Relaxed structures from a DFT study of interstitial Au in La2O3 (Ia-3)

They can include metastable forms and reference structures, such as a clean host or a free molecule. Learned potentials proposed many of the starting structures, and made any amorphous part.

A periodic cell (AuLa32O48, charge +5), relaxed in HSE06:
81
Lattice="0 0 -11.3787 0 11.3787 0 11.3787 0 0" pbc="T T T"
La 2.855 3.166 -11.375
La 5.691 11.374 -11.376
O 7.234 4.253 -10.292
O 4.115 1.474 -10.223
O 1.554 7.152 -10.176
O 10.177 1.553 -9.915
O 1.175 4.088 -9.914
O 4.447 9.771 -9.949
O 9.408 9.775 -9.874
O 7.117 1.24 -9.772
O 4.223 4.565 -9.836
O 7.194 7.658 -9.775
O 1.434 10.291 -9.832
O 9.777 7.192 -9.407
La 5.626 2.869 -8.878
La 0.293 8.562 -8.787
La 3.167 0.05 -8.554
La 8.279 5.394 -8.563
La 8.788 0.293 -8.504
La 2.521 5.636 -8.514
Au 8.534 8.533 -8.533
La 5.396 8.504 -8.279
La 0.062 2.818 -8.189
O 7.291 9.874 -7.659
O 9.949 4.447 -7.294
O 9.875 9.408 -7.29
O 1.465 1.122 -7.232
O 4.513 1.599 -7.153
O 6.891 4.133 -7.152
O 4.254 6.774 -7.235
O 7.66 7.29 -7.192
O 1.241 7.294 -7.117
O 4.134 9.914 -6.891
O 9.833 1.434 -6.775
O 1.574 4.213 -6.844
La 2.833 2.521 -5.691
La 11.377 5.691 -5.691
La 0.061 0.058 -5.594
La 5.594 0.06 -5.629
La 8.553 3.166 -5.637
La 5.629 5.593 -5.628
La 2.87 8.188 -5.625
La 8.505 8.787 -5.396
O 7.231 1.464 -4.567
O 4.136 4.226 -4.547
O 1.6 9.913 -4.513
O 9.772 7.116 -4.447
O 6.776 9.832 -4.254
O 1.141 1.552 -4.226
O 10.223 4.113 -4.214
O 4.567 7.231 -4.223
O 4.227 1.141 -4.136
O 7.153 4.514 -4.089
O 1.475 6.844 -4.114
O 9.915 10.176 -4.134
La 5.694 2.832 -3.167
La 0.05 8.513 -3.167
La 8.188 0.063 -2.87
La 3.166 5.691 -2.856
La 8.879 5.625 -2.818
La 2.522 11.374 -2.834
La 11.375 2.855 -2.522
La 5.637 8.553 -2.52
O 9.914 1.173 -1.6
O 1.462 4.546 -1.552
O 7.152 6.891 -1.554
O 4.213 10.223 -1.574
O 6.844 1.574 -1.474
O 4.547 4.135 -1.462
O 1.122 9.835 -1.465
O 10.292 7.234 -1.434
O 4.088 7.152 -1.175
O 7.296 9.949 -1.241
O 1.553 1.461 -1.142
O 9.836 4.222 -1.121
La 8.563 8.278 -0.293
La 0.06 0.094 -0.061
La 0.094 5.626 -0.059
La 5.627 5.629 -0.094
La 2.819 8.878 -0.062
La 8.514 2.52 -0.05

A periodic cell (AuLa32O48, charge +3), relaxed in HSE06:
81
Lattice="0 0 -11.3787 0 11.3787 0 11.3787 0 0" pbc="T T T"
La 2.862 3.178 -11.373
La 5.7 11.366 -11.377
O 9.88 10.068 -10.358
O 4.126 1.472 -10.224
O 7.268 4.278 -10.21
O 1.554 7.155 -10.216
O 10.21 1.673 -9.948
O 1.168 4.097 -9.912
O 4.502 9.755 -9.921
O 1.534 10.299 -9.854
O 7.155 1.196 -9.798
O 4.245 4.574 -9.802
O 7.164 7.595 -9.706
O 9.767 7.208 -9.461
La 5.664 2.847 -8.878
La 0.249 8.615 -8.885
La 8.908 0.177 -8.671
La 3.195 0.032 -8.547
La 2.494 5.654 -8.52
Au 8.534 8.533 -8.533
La 8.16 5.511 -8.396
La 0.024 2.84 -8.187
La 5.439 8.45 -8.182
O 7.301 9.857 -7.606
O 9.904 9.471 -7.36
O 1.444 1.112 -7.266
O 9.911 4.491 -7.268
O 4.52 1.589 -7.154
O 4.154 6.767 -7.212
O 6.858 4.015 -7.119
O 1.186 7.311 -7.145
O 9.799 1.409 -6.857
O 4.135 9.91 -6.851
O 1.562 4.215 -6.843
O 7.187 6.997 -6.708
La 5.634 0.048 -5.654
La 2.825 2.509 -5.695
La 11.367 5.699 -5.69
La 0.014 0.031 -5.636
La 8.542 3.132 -5.636
La 5.634 5.61 -5.634
La 2.832 8.178 -5.632
La 8.438 8.725 -5.49
O 7.244 1.444 -4.541
O 9.783 7.124 -4.463
O 1.552 9.911 -4.549
O 4.044 4.166 -4.447
O 1.111 1.539 -4.269
O 6.791 9.816 -4.257
O 4.236 1.108 -4.166
O 10.222 4.112 -4.225
O 4.517 7.235 -4.189
O 9.889 10.169 -4.153
O 1.457 6.848 -4.104
O 7.143 4.468 -4.048
La 5.672 2.822 -3.155
La 0.02 8.531 -3.173
La 8.206 0.039 -2.863
La 2.521 11.369 -2.86
La 8.861 5.649 -2.825
La 3.167 5.697 -2.828
La 0.017 2.865 -2.534
La 5.668 8.535 -2.514
O 9.924 1.219 -1.64
O 4.231 10.219 -1.585
O 6.845 1.575 -1.462
O 1.452 4.579 -1.522
O 7.178 6.897 -1.535
O 1.172 9.831 -1.498
O 4.577 4.149 -1.419
O 10.276 7.249 -1.43
O 1.644 1.52 -1.24
O 7.284 9.942 -1.225
O 9.823 4.243 -1.148
O 4.135 7.154 -1.14
La 8.629 8.341 -0.198
La 0.053 0.077 -0.054
La 8.526 2.554 -0.052
La 5.674 5.658 -0.052
La 2.857 8.888 -0.055
La 0.054 5.638 -0.033

A periodic cell (AuLa32O48, charge +2, net moment 1 μB), relaxed in HSE06:
81
Lattice="0 0 -11.3787 0 11.3787 0 11.3787 0 0" pbc="T T T"
La 2.859 3.191 -11.377
La 5.696 11.367 -11.376
O 9.862 10.036 -10.331
O 4.116 1.472 -10.225
O 7.265 4.252 -10.218
O 1.577 7.155 -10.22
O 10.211 1.653 -9.933
O 1.165 4.105 -9.908
O 4.508 9.771 -9.916
O 7.152 1.189 -9.799
O 4.242 4.566 -9.8
O 7.04 7.44 -9.801
O 1.518 10.275 -9.842
O 9.838 7.076 -9.614
La 5.665 2.843 -8.88
La 0.188 8.591 -8.886
La 8.895 0.15 -8.623
La 3.187 0.023 -8.545
La 2.501 5.664 -8.523
Au 8.534 8.533 -8.533
La 8.171 5.537 -8.443
La 0.023 2.844 -8.186
La 5.5 8.475 -8.18
O 7.229 9.99 -7.453
O 1.446 1.12 -7.267
O 9.915 4.498 -7.267
O 10.027 9.626 -7.266
O 4.524 1.582 -7.159
O 4.17 6.79 -7.225
O 6.856 4.033 -7.133
O 1.18 7.294 -7.15
O 9.802 1.435 -6.848
O 1.572 4.215 -6.842
O 4.111 9.911 -6.847
O 7.205 7.029 -6.736
La 5.666 0.024 -5.687
La 2.829 2.495 -5.69
La 11.371 5.698 -5.691
La 11.377 11.376 -5.666
La 8.541 3.146 -5.648
La 5.65 5.629 -5.65
La 2.832 8.181 -5.646
La 8.472 8.777 -5.524
O 7.253 1.446 -4.542
O 4.058 4.176 -4.466
O 9.792 7.131 -4.478
O 1.555 9.906 -4.544
O 1.117 1.539 -4.262
O 4.239 1.111 -4.161
O 10.223 4.111 -4.223
O 4.519 7.243 -4.2
O 6.807 9.818 -4.241
O 7.144 4.479 -4.067
O 1.461 6.844 -4.104
O 9.897 10.183 -4.121
La 5.671 2.825 -3.164
La 0.021 8.526 -3.171
La 8.201 0.033 -2.852
La 2.514 11.373 -2.865
La 3.174 5.692 -2.825
La 8.866 5.654 -2.835
La 0.018 2.862 -2.524
La 5.668 8.54 -2.517
O 9.923 1.208 -1.622
O 7.17 6.883 -1.567
O 4.227 10.223 -1.584
O 6.845 1.576 -1.464
O 1.45 4.577 -1.527
O 1.169 9.823 -1.488
O 4.571 4.148 -1.426
O 10.26 7.248 -1.446
O 1.63 1.51 -1.222
O 7.275 9.935 -1.21
O 9.814 4.241 -1.146
O 4.133 7.159 -1.145
La 8.595 8.289 -0.164
La 0.038 0.058 -0.039
La 8.527 2.541 -0.04
La 0.023 5.663 -0.001
La 5.69 5.69 -0.022
La 2.857 8.885 -0.042

A periodic cell (AuLa32O48, charge +1), relaxed in HSE06:
81
Lattice="0 0 -11.3787 0 11.3787 0 11.3787 0 0" pbc="T T T"
La 2.826 3.155 -11.37
O 4.195 1.478 -10.249
O 7.273 4.226 -10.231
O 1.567 7.134 -10.221
O 9.728 9.881 -10.224
O 10.218 1.577 -9.945
O 1.148 4.118 -9.915
O 6.837 7.248 -9.916
O 4.578 9.792 -9.92
O 1.309 10.052 -9.945
O 7.157 1.161 -9.808
O 4.223 4.523 -9.803
O 9.885 6.789 -9.818
La 5.74 2.896 -8.895
La 11.288 8.393 -8.858
La 3.627 0.003 -8.527
La 2.517 5.688 -8.536
La 8.176 5.687 -8.535
Au 0.86 11.372 -8.538
La 8.851 11.377 -8.534
La 11.291 2.976 -8.212
La 5.737 8.482 -8.176
O 9.888 4.584 -7.254
O 4.225 6.851 -7.266
O 7.158 10.213 -7.261
O 6.838 4.129 -7.154
O 1.147 7.254 -7.156
O 1.33 1.313 -7.134
O 4.586 1.587 -7.146
O 10.217 9.796 -7.126
O 1.569 4.238 -6.85
O 9.738 1.494 -6.843
O 7.273 7.151 -6.841
O 4.197 9.899 -6.815
La 2.843 2.537 -5.654
La 8.508 3.195 -5.677
La 0.006 5.691 -5.663
La 5.671 5.693 -5.675
La 2.825 8.218 -5.702
La 8.54 8.849 -5.681
La 5.742 11.371 -5.626
La 11.274 0.038 -5.546
O 7.278 1.469 -4.506
O 4.085 4.225 -4.529
O 9.795 7.147 -4.524
O 1.553 9.943 -4.541
O 1.173 1.603 -4.193
O 10.209 4.103 -4.224
O 4.506 7.277 -4.232
O 6.859 9.784 -4.221
O 4.232 1.172 -4.101
O 7.129 4.536 -4.097
O 1.467 6.857 -4.107
O 9.895 10.206 -4.06
La 5.679 2.858 -3.164
La 0.001 8.511 -3.179
La 2.516 -0.001 -2.844
La 3.166 5.688 -2.845
La 8.856 5.688 -2.846
La 8.183 11.376 -2.844
La 0.002 2.866 -2.512
La 5.682 8.514 -2.527
O 9.893 1.172 -1.635
O 1.466 4.519 -1.584
O 7.128 6.837 -1.592
O 4.231 10.201 -1.588
O 6.858 1.591 -1.469
O 4.506 4.1 -1.46
O 10.21 7.27 -1.468
O 1.175 9.771 -1.501
O 9.793 4.227 -1.168
O 4.084 7.153 -1.162
O 7.274 9.906 -1.184
O 1.549 1.431 -1.148
La 11.268 11.331 -0.15
La 5.739 0.004 -0.064
La 8.539 2.523 -0.007
La 0.005 5.682 -0.028
La 5.666 5.682 -0.013
La 8.508 8.181 -0.016
La 2.842 8.839 -0.033

A periodic cell (AuLa32O48, net moment 1 μB), relaxed in HSE06:
81
Lattice="0 0 -11.3787 0 11.3787 0 11.3787 0 0" pbc="T T T"
La 0.029 0.001 -11.372
La 11.374 5.717 -11.372
La 8.559 8.215 -11.375
La 2.844 8.883 -11.373
La 8.636 2.508 -11.338
La 2.766 3.209 -11.336
La 5.662 5.809 -11.314
La 5.738 11.29 -11.313
O 1.588 7.169 -10.216
O 9.812 9.927 -10.216
O 4.011 1.436 -10.138
O 7.384 4.282 -10.143
O 10.268 1.585 -9.895
O 1.134 4.133 -9.894
O 6.862 7.32 -9.907
O 4.544 9.779 -9.908
O 9.931 6.879 -9.788
O 1.471 10.217 -9.787
O 7.194 1.107 -9.721
O 4.207 4.609 -9.72
La 0.012 8.548 -8.86
La 5.7 2.86 -8.838
La 3.17 0.006 -8.518
La 8.899 0 -8.509
La 2.504 5.72 -8.508
La 8.23 5.713 -8.521
La 0.011 2.858 -8.174
La 5.702 8.549 -8.179
O 1.469 1.173 -7.259
O 9.932 4.546 -7.26
O 4.227 6.886 -7.261
O 7.178 10.21 -7.26
O 4.542 1.591 -7.139
O 6.859 4.128 -7.141
O 1.157 7.3 -7.134
O 10.243 9.797 -7.134
O 9.825 1.477 -6.831
O 1.576 4.241 -6.831
O 7.276 7.178 -6.839
O 4.128 9.918 -6.837
La 0.024 0.007 -5.675
La 2.839 2.516 -5.706
La 8.563 3.203 -5.708
La -0.001 5.711 -5.673
La 5.699 5.729 -5.712
La 2.845 8.231 -5.685
La 8.556 8.865 -5.682
La 5.705 11.369 -5.713
O 7.274 1.482 -4.59
O 4.127 4.238 -4.59
O 9.793 7.155 -4.505
O 1.61 9.942 -4.506
O 1.178 1.594 -4.215
O 10.223 4.124 -4.215
O 4.525 7.299 -4.228
O 6.876 9.799 -4.227
O 4.235 1.164 -4.143
O 7.168 4.553 -4.144
O 1.45 6.885 -4.111
O 9.951 10.214 -4.112
La 5.702 2.859 -3.377
La 0.01 8.55 -3.167
La 3.165 5.734 -2.861
La 8.238 11.363 -2.861
La 2.542 0.031 -2.826
La 8.86 5.69 -2.827
La 0.013 2.86 -2.513
La 5.701 8.548 -2.516
O 9.97 1.161 -1.566
O 7.016 1.46 -1.581
O 4.395 4.268 -1.579
O 1.434 4.558 -1.567
O 7.144 6.859 -1.559
O 4.258 10.239 -1.559
O 10.22 7.281 -1.462
O 1.182 9.814 -1.462
O 4.111 7.206 -1.155
O 7.29 9.893 -1.156
O 1.595 1.494 -1.148
O 9.808 4.224 -1.149
Au 5.702 2.861 -0.484

A periodic cell (AuLa32O48, charge -1), relaxed in HSE06 with forces of up to 0.16 eV/Å left:
81
Lattice="0 0 -11.3787 0 11.3787 0 11.3787 0 0" pbc="T T T"
La 0.034 0.042 -11.375
La 2.795 3.24 -11.358
La 11.275 5.752 -11.366
La 8.565 2.618 -11.343
La 8.443 8.334 -11.32
La 2.842 8.736 -11.312
La 5.505 5.897 -11.201
O 1.343 7.238 -10.325
O 4.034 1.474 -10.248
O 7.23 4.315 -10.182
O 9.837 10.001 -10.206
O 10.301 1.664 -9.902
O 1.128 4.212 -9.907
O 7.258 1.392 -9.821
O 9.865 6.925 -9.766
O 6.963 7.271 -9.841
O 4.104 7.39 -9.809
O 1.578 10.236 -9.771
O 4.177 4.444 -9.744
Au 6.027 10.686 -9.202
La 5.69 2.892 -8.853
La 11.351 8.587 -8.871
La 2.559 5.868 -8.645
La 8.949 0.11 -8.518
La 8.214 5.7 -8.528
La 3.121 0.1 -8.444
La 0.037 2.953 -8.169
La 5.513 8.146 -8.161
O 1.479 1.215 -7.248
O 9.925 4.575 -7.249
O 1.13 7.339 -7.161
O 4.478 1.635 -7.099
O 6.849 4.109 -7.111
O 10.241 9.872 -7.148
O 7.312 10.456 -7.077
O 4.101 6.665 -7.008
O 4.034 9.891 -6.86
O 9.851 1.545 -6.812
O 1.558 4.253 -6.779
O 7.239 7.14 -6.804
La -0.001 0.036 -5.672
La 5.674 0.016 -5.672
La 8.54 3.215 -5.67
La 11.372 5.737 -5.682
La 8.508 8.934 -5.701
La 2.826 2.584 -5.645
La 5.692 5.681 -5.592
La 2.802 8.209 -5.64
O 7.257 1.512 -4.529
O 4.106 4.237 -4.478
O 9.764 7.203 -4.505
O 1.551 9.954 -4.496
O 1.143 1.622 -4.208
O 10.201 4.165 -4.21
O 4.527 7.311 -4.198
O 6.838 9.834 -4.221
O 1.42 6.895 -4.075
O 9.906 10.27 -4.115
O 4.226 1.178 -4.002
O 7.154 4.558 -4.047
La 5.675 2.925 -3.164
La 11.331 8.573 -3.145
La 8.239 0.067 -2.875
La 2.46 0.021 -2.822
La 3.136 5.707 -2.832
La 8.814 5.782 -2.806
La 11.361 2.909 -2.509
La 5.669 8.582 -2.516
O 9.949 1.205 -1.573
O 1.409 4.582 -1.57
O 6.96 1.764 -1.525
O 7.087 6.976 -1.52
O 1.111 9.822 -1.456
O 4.178 10.24 -1.511
O 4.469 4.14 -1.421
O 10.12 7.362 -1.44
O 4.018 7.202 -1.302
O 1.578 1.506 -1.166
O 9.754 4.297 -1.193
O 7.216 10.087 -1.229
La 5.579 0.331 -0.38

A periodic cell (AuLa32O48, charge -2, net moment 1 μB), relaxed in HSE06 with forces of up to 0.17 eV/Å left:
81
Lattice="0 0 -11.3787 0 11.3787 0 11.3787 0 0" pbc="T T T"
La 0.021 0.044 -11.372
La 11.305 5.741 -11.37
La 8.556 2.618 -11.342
La 8.447 8.332 -11.32
La 2.863 8.753 -11.304
La 5.504 5.914 -11.207
O 1.355 7.237 -10.326
O 4.011 1.485 -10.176
O 7.236 4.323 -10.177
O 9.822 9.991 -10.194
O 10.281 1.654 -9.889
O 1.128 4.198 -9.918
O 7.255 1.398 -9.795
O 4.187 4.444 -9.765
O 9.878 6.905 -9.766
O 6.98 7.287 -9.823
O 4.111 7.397 -9.794
O 1.562 10.232 -9.76
Au 5.965 10.66 -9.263
La 11.35 8.577 -8.87
La 5.677 2.891 -8.848
La 2.569 5.85 -8.659
La 3.112 0.111 -8.45
La 8.925 0.093 -8.508
La 8.219 5.702 -8.522
La 0.038 2.95 -8.181
La 5.522 8.153 -8.146
O 1.463 1.219 -7.238
O 9.921 4.568 -7.246
O 1.132 7.339 -7.164
O 4.48 1.641 -7.121
O 6.848 4.107 -7.101
O 10.258 9.869 -7.138
O 7.315 10.396 -7.103
O 4.108 6.651 -7.004
O 4.03 9.877 -6.857
O 9.835 1.537 -6.803
O 1.551 4.266 -6.799
O 7.241 7.127 -6.783
La 0.013 0.041 -5.655
La 5.672 0.006 -5.704
La 2.829 2.58 -5.66
La 11.369 5.738 -5.684
La 8.521 8.923 -5.697
La 8.523 3.207 -5.647
La 5.687 5.66 -5.571
La 2.804 8.214 -5.636
O 7.235 1.501 -4.537
O 4.08 4.231 -4.465
O 9.77 7.202 -4.495
O 1.567 9.963 -4.493
O 4.2 1.152 -4.156
O 1.146 1.642 -4.196
O 10.192 4.171 -4.21
O 4.533 7.314 -4.203
O 6.844 9.83 -4.234
O 1.415 6.904 -4.081
O 9.92 10.265 -4.109
O 7.146 4.556 -4.031
La 5.6 2.874 -3.126
La 11.358 8.588 -3.132
La 8.243 0.075 -2.883
La 2.512 0.089 -2.776
La 3.147 5.733 -2.822
La 8.809 5.772 -2.801
La 11.351 2.904 -2.5
La 5.674 8.591 -2.516
O 9.933 1.196 -1.567
O 1.421 4.576 -1.592
O 6.998 1.766 -1.532
O 7.1 6.983 -1.517
O 4.189 10.206 -1.516
O 4.508 4.278 -1.427
O 10.134 7.365 -1.437
O 1.128 9.832 -1.437
O 4.022 7.237 -1.299
O 7.243 10.074 -1.263
O 9.761 4.301 -1.18
O 1.484 1.521 -1.141
La 5.555 0.353 -0.404
La 2.861 3.197 -0.046

A periodic cell (AuLa32O48, charge -3), relaxed in HSE06 with forces of up to 0.12 eV/Å left:
81
Lattice="0 0 -11.3787 0 11.3787 0 11.3787 0 0" pbc="T T T"
La 0.015 0.053 -11.363
La 8.559 2.637 -11.343
La 8.448 8.339 -11.316
La 5.515 5.903 -11.208
O 4.02 1.461 -10.178
O 7.247 4.327 -10.173
O 1.341 7.216 -10.185
O 9.81 10.005 -10.179
O 10.277 1.676 -9.885
O 1.149 4.191 -9.936
O 7.275 1.423 -9.786
O 4.194 4.422 -9.758
O 9.867 6.931 -9.781
O 6.977 7.285 -9.825
O 4.101 7.366 -9.817
O 1.539 10.225 -9.775
Au 6.023 10.676 -9.232
La 11.344 8.58 -8.851
La 5.68 2.885 -8.843
La 2.564 5.833 -8.649
La 3.11 0.078 -8.477
La 8.937 0.112 -8.496
La 8.229 5.712 -8.534
La 0.043 2.957 -8.196
La 5.495 8.137 -8.181
O 1.468 1.204 -7.255
O 9.914 4.565 -7.26
O 4.481 1.632 -7.126
O 6.841 4.112 -7.097
O 1.12 7.338 -7.146
O 10.258 9.874 -7.115
O 7.354 10.445 -7.056
O 4.107 6.647 -7.002
O 4.037 9.871 -6.879
O 9.85 1.546 -6.789
O 1.55 4.255 -6.811
O 7.231 7.139 -6.79
La 5.673 0.007 -5.702
La 2.831 2.577 -5.665
La 11.366 5.736 -5.69
La 8.529 8.929 -5.676
La 0.017 0.029 -5.639
La 8.516 3.21 -5.65
La 5.673 5.667 -5.559
La 2.801 8.21 -5.642
O 7.234 1.509 -4.529
O 4.067 4.235 -4.466
O 9.775 7.191 -4.495
O 1.585 9.956 -4.487
O 4.201 1.162 -4.164
O 1.147 1.64 -4.204
O 10.181 4.16 -4.221
O 1.423 6.871 -4.162
O 4.527 7.328 -4.201
O 6.851 9.838 -4.231
O 9.924 10.274 -4.093
O 7.136 4.558 -4.026
La 5.578 2.882 -3.114
La 0.035 8.539 -3.086
La 8.241 0.077 -2.875
La 2.508 0.1 -2.763
La 3.103 5.782 -2.775
La 8.804 5.778 -2.796
La 11.347 2.899 -2.502
La 5.688 8.585 -2.511
O 9.913 1.213 -1.559
O 1.436 4.493 -1.612
O 6.98 1.77 -1.52
O 7.117 6.973 -1.516
O 1.08 9.935 -1.464
O 4.171 10.185 -1.534
O 4.503 4.278 -1.421
O 10.075 7.393 -1.443
O 4.144 7.225 -1.295
O 7.231 10.084 -1.257
O 9.776 4.318 -1.192
O 1.475 1.523 -1.131
La 5.538 0.333 -0.412
La 2.865 3.182 -0.053
La -0.001 5.809 -0.065
La 2.763 8.645 -0.033

A periodic cell (AuLa32O48, charge -3), relaxed in HSE06:
81
Lattice="0 0 -11.3787 0 11.3787 0 11.3787 0 0" pbc="T T T"
La 0.064 0.055 -11.365
La 11.267 5.799 -11.369
La 8.556 2.63 -11.34
La 2.789 3.239 -11.344
La 2.904 8.76 -11.28
La 5.503 5.872 -11.197
La 8.354 8.41 -11.212
O 1.345 7.252 -10.299
O 9.946 9.997 -10.26
O 4.026 1.506 -10.236
O 7.241 4.305 -10.178
O 10.287 1.681 -9.913
O 1.103 4.216 -9.903
O 7.228 1.463 -9.816
O 6.922 7.139 -9.835
O 4.079 7.299 -9.796
O 1.572 10.263 -9.757
O 4.158 4.419 -9.736
O 9.849 6.939 -9.746
Au 6.265 10.271 -9.539
La 11.357 8.61 -8.88
La 5.691 2.877 -8.846
La 8.875 0.059 -8.59
La 2.536 5.844 -8.641
La 3.21 0.07 -8.498
La 8.2 5.707 -8.516
La 0.022 2.924 -8.158
La 5.45 8.13 -8.171
O 1.47 1.217 -7.241
O 9.921 4.572 -7.234
O 10.239 9.876 -7.169
O 4.481 1.632 -7.102
O 6.847 4.116 -7.09
O 1.12 7.339 -7.145
O 4.065 6.623 -6.985
O 7.351 10.594 -6.964
O 9.852 1.572 -6.774
O 1.539 4.252 -6.771
O 7.221 7.153 -6.765
O 4.027 9.869 -6.8
La 5.669 0.01 -5.679
La 11.372 0.045 -5.704
La 2.818 2.575 -5.66
La 8.537 3.211 -5.656
La 11.354 5.749 -5.679
La 8.495 8.96 -5.731
La 5.685 5.684 -5.582
La 2.792 8.206 -5.628
O 7.233 1.544 -4.508
O 4.085 4.246 -4.467
O 9.761 7.213 -4.496
O 1.549 9.956 -4.495
O 1.135 1.635 -4.212
O 10.198 4.177 -4.201
O 4.518 7.307 -4.193
O 6.832 9.819 -4.24
O 1.409 6.893 -4.062
O 9.911 10.276 -4.127
O 4.204 1.214 -4.008
O 7.143 4.576 -4.027
La 5.665 2.924 -3.154
La 11.325 8.59 -3.126
La 8.25 0.081 -2.895
La 2.467 0.026 -2.825
La 3.135 5.727 -2.815
La 8.807 5.816 -2.779
La 11.359 2.922 -2.509
La 5.687 8.591 -2.516
O 9.96 1.225 -1.588
O 1.404 4.6 -1.565
O 4.197 10.255 -1.559
O 6.961 1.781 -1.522
O 7.084 6.967 -1.513
O 1.123 9.861 -1.463
O 4.452 4.139 -1.421
O 10.148 7.37 -1.45
O 7.264 10.063 -1.358
O 4.045 7.211 -1.294
O 1.594 1.533 -1.183
O 9.758 4.321 -1.184
La 5.618 0.298 -0.326

A periodic cell (AuLa32O48, charge +5), relaxed in DD-RSH-CAM:
81
Lattice="0 0 -11.3787 0 11.3787 0 11.3787 0 0" pbc="T T T"
La 2.856 3.164 -11.37
La 5.692 11.372 -11.376
O 7.24 4.257 -10.285
O 4.12 1.471 -10.217
O 1.549 7.145 -10.176
O 10.176 1.548 -9.921
O 1.178 4.086 -9.919
O 4.445 9.774 -9.939
O 9.387 9.758 -9.869
O 7.127 1.242 -9.775
O 4.227 4.553 -9.84
O 7.198 7.679 -9.758
O 1.431 10.283 -9.827
O 9.759 7.197 -9.386
La 5.633 2.866 -8.877
La 0.283 8.547 -8.798
La 3.166 0.054 -8.545
La 8.798 0.282 -8.518
La 8.268 5.404 -8.549
La 2.523 5.634 -8.521
Au 8.534 8.533 -8.533
La 5.405 8.518 -8.269
La 0.056 2.822 -8.189
O 7.308 9.868 -7.68
O 9.94 4.445 -7.292
O 9.869 9.387 -7.308
O 1.461 1.133 -7.227
O 4.258 6.782 -7.241
O 7.681 7.308 -7.197
O 4.511 1.601 -7.148
O 6.892 4.139 -7.145
O 1.244 7.292 -7.127
O 1.569 4.216 -6.851
O 4.139 9.921 -6.891
O 9.827 1.43 -6.783
La 2.832 2.522 -5.697
La 11.375 5.692 -5.692
La 0.063 0.071 -5.583
La 5.585 0.062 -5.615
La 8.546 3.165 -5.634
La 5.615 5.584 -5.626
La 2.867 8.188 -5.632
La 8.519 8.798 -5.405
O 7.227 1.461 -4.555
O 4.135 4.225 -4.542
O 1.603 9.918 -4.511
O 9.774 7.126 -4.444
O 6.783 9.825 -4.257
O 1.146 1.554 -4.226
O 10.217 4.118 -4.217
O 4.556 7.227 -4.226
O 4.226 1.146 -4.134
O 7.148 4.511 -4.086
O 1.472 6.85 -4.118
O 9.921 10.175 -4.138
La 5.698 2.83 -3.166
La 0.054 8.521 -3.167
La 8.188 0.057 -2.866
La 3.166 5.696 -2.858
La 8.879 5.631 -2.821
La 2.522 11.369 -2.832
La 11.369 2.857 -2.522
La 5.633 8.546 -2.52
O 9.918 1.176 -1.602
O 1.462 4.541 -1.555
O 7.145 6.891 -1.55
O 4.216 10.216 -1.57
O 6.85 1.57 -1.47
O 4.542 4.134 -1.462
O 1.134 9.838 -1.461
O 10.284 7.24 -1.431
O 4.086 7.147 -1.178
O 7.294 9.939 -1.244
O 1.554 1.462 -1.147
O 9.84 4.226 -1.133
La 8.548 8.268 -0.283
La 0.072 0.104 -0.063
La 8.522 2.521 -0.054
La 0.103 5.624 -0.072
La 5.626 5.617 -0.104
La 2.823 8.877 -0.056

A periodic cell (AuLa32O48, charge +4, net moment 1 μB), relaxed in DD-RSH-CAM:
81
Lattice="0 0 -11.3787 0 11.3787 0 11.3787 0 0" pbc="T T T"
La 2.842 3.164 -11.374
O 7.255 4.241 -10.254
O 9.842 10.029 -10.287
O 4.126 1.476 -10.219
O 1.558 7.153 -10.209
O 10.195 1.642 -9.933
O 1.17 4.104 -9.916
O 4.482 9.772 -9.939
O 1.521 10.292 -9.85
O 7.149 1.185 -9.786
O 4.237 4.554 -9.819
O 7.185 7.57 -9.643
O 9.768 7.194 -9.431
La 5.648 2.838 -8.88
La 0.252 8.602 -8.874
La 3.175 0.052 -8.554
La 8.896 0.163 -8.649
La 8.225 5.414 -8.531
La 2.499 5.65 -8.522
Au 8.541 8.478 -8.485
La 0.034 2.829 -8.195
La 5.385 8.496 -8.242
O 7.306 9.764 -7.582
O 9.918 4.464 -7.29
O 9.898 9.438 -7.349
O 1.461 1.136 -7.246
O 4.192 6.782 -7.22
O 4.519 1.597 -7.147
O 6.878 4.089 -7.143
O 1.209 7.305 -7.139
O 4.126 9.925 -6.874
O 9.81 1.399 -6.85
O 1.559 4.224 -6.844
O 7.288 7.018 -6.799
La 2.825 2.521 -5.703
La 11.365 5.703 -5.696
La 0.048 0.065 -5.618
La 5.601 0.058 -5.621
La 8.541 3.143 -5.645
La 5.581 5.576 -5.617
La 2.832 8.185 -5.632
La 8.524 8.839 -5.42
O 7.23 1.459 -4.536
O 4.095 4.216 -4.512
O 9.767 7.145 -4.457
O 1.568 9.918 -4.529
O 1.13 1.557 -4.263
O 10.205 4.122 -4.231
O 4.532 7.222 -4.207
O 6.806 9.835 -4.237
O 4.234 1.144 -4.149
O 7.132 4.501 -4.083
O 1.456 6.853 -4.109
O 9.911 10.193 -4.134
La 5.687 2.834 -3.157
La 0.043 8.529 -3.159
La 2.518 0.001 -2.841
La 8.19 0.061 -2.839
La 3.157 5.705 -2.835
La 8.863 5.654 -2.819
La 0.003 2.859 -2.528
La 5.667 8.535 -2.505
O 9.913 1.213 -1.625
O 4.23 10.214 -1.586
O 6.844 1.579 -1.469
O 1.451 4.569 -1.54
O 7.165 6.898 -1.517
O 1.171 9.829 -1.49
O 4.545 4.144 -1.446
O 10.264 7.259 -1.425
O 1.605 1.502 -1.218
O 4.117 7.145 -1.164
O 7.285 9.939 -1.213
O 9.826 4.241 -1.148
La 8.612 8.327 -0.183
La 8.535 2.532 -0.056
La 0.077 5.639 -0.058
La 5.641 5.627 -0.085
La 2.844 8.888 -0.066
La 0.03 0.054 -0.043
La 5.691 11.377 -0.007
